| formula | symmetry | system | theory | result | experiment |
|---|---|---|---|---|---|
| RbBrF$_{2}$ | No. 194 | - | HSE06 hybrid DFT | calculated band gap 4.62 eV | - |
| defect stannite zinc indium selenide | No. 121 | - | PET-MAD-S 1.6 (machine-learned potential) | E$_{f}$ -0.76 eV per atom | - |
| ZrKF$_{5}$ | No. 71 | - | r²SCAN+SOC | mean atomic volume 20.2 Å^3/atom | ZrKF5 (P-1): volume = 13.64 Å³/atom (293 K, diffraction) |
| BiNO$_{2}$F$_{6}$ | No. 65 | 1.5 GPa | r²SCAN-L | calculated smallest direct gap 3.367 eV | - |